Calculated properties

When SrMoO3 [Imma] is calculated with r2SCAN, the magnetization M is 0.00 Bohr magnetons per atom.

When rutile TiO2 [P42/mnm] is calculated with r2SCAN+U, the ΔEf is -3.29 eV atom⁻¹. Experiment gives it a formation enthalpy of -943.9 kJ/mol (298 K, CODATA review of thermochemical data).

When monoclinic Tl3Al2F9·2H2O [C2] is calculated with r2SCAN, the magnetization M is 0.00 Bohr magnetons per atom.

When orthorhombic B2O3 [Fdd2] is calculated with r2SCAN, the atomic volume is 10.7 Å^3/atom. As measured, B2O3 (P3121) has a volume of 9.05 Å³/atom (diffraction).

We ran r2SCAN on monoclinic BiNa3O4 [P2/c] and found that its bulk elastic modulus is 69 GPa.

When Si2SeS3 [C2] is calculated with DD-r2SCANH with spin-orbit coupling, the lowest direct band-to-band transition energy minus band gap in DD-r2SCANH is 0.12 eV.

We ran r2SCAN+U on tetragonal F13Ti3Tl4 [I-4m2] and found that its calculated min. direct gap is 1.53 eV.

We ran r2SCAN on rhombohedral LuO3Y [R3c] and found that its theoretical density is 7.38 g/cc, its decomposition energy ΔEd (compound minus competing phases) is 45 meV atom⁻¹ and its cohesion energy is 7.22 eV atom⁻¹.

We ran RPBE against the same mixture on Co2RhSn [F-43m] (compare: mixture) and found that its ΔE_RPBE vs. competing-phase mixture is 224 meV atom⁻¹.

We ran r2SCAN on LaPt4B4 [P42/n] and found that its atomic volume is 13.8 Å^3/atom.

We ran r2SCAN+rVV10 on SrI2 [C2/m] and found that its theoretical density is 3.39 g/cc and its cohesion energy is 3.51 eV atom⁻¹. Experimentally, SrI2 (Pbca) has a density of 4.55 g/cm³ and a cohesive energy of 225.5 kcal/mol.

When Cs2AgMoCl6 [Fm-3m] is calculated with r2SCAN+U+rVV10, the highest magnetic moment on any atom is 2.17 Bohr magnetons, the magnetization is 0.00 T and the energy gain of the FM state over the most stable alternative spin configuration is -3 meV per magnetic atom.

We ran r2SCAN on triclinic Fe4Mo7N12 [P1] and found that its atomic volume is 10.1 Å^3/atom.

We ran r2SCANh on rhombohedral AlLaO3 [R-3c] and found that its magnetization M is 0.00 Bohr magnetons per atom.

We ran r2SCAN on monoclinic CaO4SiSr [P21/c] and found that its theoretical density is 4.02 g/cc, its decomposition energy ΔEd (compound minus competing phases) is 10 meV atom⁻¹ and its cohesion energy is 6.15 eV atom⁻¹. Experimentally, CaO4SiSr (α'L, Pna21) has a density of 3.946 g/cm³ (X-ray density).

When cubic BiH2IK6 [Fm-3m] is calculated with r2SCAN+rVV10, the atomic volume is 31.5 Å^3/atom.

We ran HSE06 on tetragonal AlInSb2 [P-4m2] and found that its calculated energy gap is 1.17 eV.

We ran r2SCAN on cubic Co3Mn8Ni3Pt2 [Pm-3m] and found that its atomic volume is 12.9 Å^3/atom.

When hexagonal Os3P [P63/mmc] is calculated with PBE, the calculated energy gap is 0.00 eV.

We ran r2SCAN+rVV10 on monoclinic PaRb2Se6Ta [P21/c] and found that its atomic volume is 29.7 Å^3/atom.

We ran r2SCAN on BaBiBS4 [C2/m] and found that its theoretical density is 4.50 g/cc, its decomposition energy ΔEd (compound minus competing phases) is -4 meV atom⁻¹ and its cohesion energy is 4.30 eV atom⁻¹.

When CoCrF6 [P21/c] is calculated with r2SCAN+U, the magnetization M is 0.00 Bohr magnetons per atom.

We ran r2SCAN on rhombohedral Cu3STaTe3 [R3m] and found that its magnetization M is 0.00 Bohr magnetons per atom.

We ran r2SCAN on LuMgPt [Pnma] and found that its atomic volume is 20.2 Å^3/atom.